With a learned potential, which relaxed it where DFT didn't, we obtain for ScBeC (P-6m2, no. 187) an equilibrium volume predicted by a machine-learned interatomic potential of 10.06 A^3/atom, a ML-potential formation energy at its own relaxed geometry of -0.577 eV per atom and a ΔE_hull from MLFF-only structural relaxation of -62 meV atom⁻¹.
With r2SCAN meta-GGA, we obtain for TiNb3 (Cmcm, no. 63) a decomposition energy ΔEd (compound minus competing phases) of 30 meV atom⁻¹, an E_coh per atom of 5.97 eV per atom and a Fermi-level density of states of 1.53 per eV per atom.
With r2SCAN meta-GGA, we obtain for Li8CeO6 (R-3, no. 148) (remark: or more) an electron density-of-states effective mass of 50.00 mₑ, a m*e along the lightest axis of 50 mₑ and a m*e along the heaviest axis of 50 mₑ.
With r2SCAN meta-GGA, we obtain for Sr2CuO3 (distrontium cuprate) (Immm, no. 71) a calculated lowest direct bandgap of 1.24 eV. In the lab, it shows a band gap of 1.5 eV (single-chain cuprate).
With r²SCAN+rVV10, we obtain for Cd2WS4Br2 (Cm, no. 8) a volume per atom of 25 A^3/atom.
With r2SCAN meta-GGA, we obtain for Sc5Ga3O12 (Ia-3d, no. 230) a static relative permittivity of 67.
With r2SCAN meta-GGA, we obtain for Si12O23 (C2) an electron effective mass of 0.86 mₑ.
With an optimally tuned hybrid with spin-orbit coupling, we obtain for RbGeBr3 (Pna21) a calculated band-gap energy of 3.5 eV. In the lab, RbGeBr3 (perovskite) shows a band gap of 2.74 eV.
Calculations on LiY2Ga3 (P3m1) with GGA-PBEsol yield a room-temperature resistivity of 43 uOhm cm.
With PET-OMAD, quasi-harmonic to first order (on a structure that the potential relaxed and DFT didn't), we obtain for CaAgPb (P-62m) an orientationally averaged coefficient of linear thermal expansion α at room temperature from a machine-learned interatomic potential of 28.5 ×10⁻⁶ K⁻¹, an average Grüneisen parameter at room temperature from a machine-learning potential of 2.71, a MLIP-predicted coefficient of thermal expansion αa at room temperature of 9.3 ×10⁻⁶ K⁻¹, a linear thermal expansivity parallel to b at room temperature (machine-learned force field) of 9.3 ×10⁻⁶ K⁻¹ and a coefficient of linear thermal expansion parallel to c at room temperature (machine learning force field) of 66.9 ×10⁻⁶ K⁻¹.
Calculations on B2 PdAl (Pm-3m, no. 221) with r²SCAN, from the elastic constants yield a polycrystalline P-wave velocity VP of 5.68 km s⁻¹, a shear-wave speed in the polycrystal of 2.78 km s⁻¹ and an elastic Debye temperature of 376 K.
Calculations on LiRu2B2 (P4/mbm, no. 127) with anisotropic Eliashberg theory in PBEsol yield a superconducting critical temperature Tc (anisotropic Migdal–Eliashberg) of 2.4 K.